Computed values

- Zr2TaC2N (P3m1): DFT-PBE (remark: doubtful: it includes the strain energy of another functional's geometry) enthalpy of formation -1.15 eV atom⁻¹
- NaCl-type rubidium iodide: DFT (LDA) ν_VRH 0.314, polycrystalline longitudinal sound velocity 2.425 km s⁻¹, transverse elastic wave velocity in the polycrystal 1.263 km s⁻¹, θ_D from the mean sound velocity 118.5 K; vs measured: Poisson's ratio 0.309 (298.15 K), longitudinal speed of sound 2.24 km/s (B1, polycrystal), transverse speed of sound 1.198 km/s (298 K), Debye temperature 115 K (NaCl type)